DFT results

r2SCAN meta-GGA gives cubic diamond (carbon) (under biaxial strain of +0.8% in the (001) plane) a V/N of 5.7 Å3/atom. In experiments on unstrained C (Fd-3m), the volume is 5.67 Å³/atom (313 K, diffraction).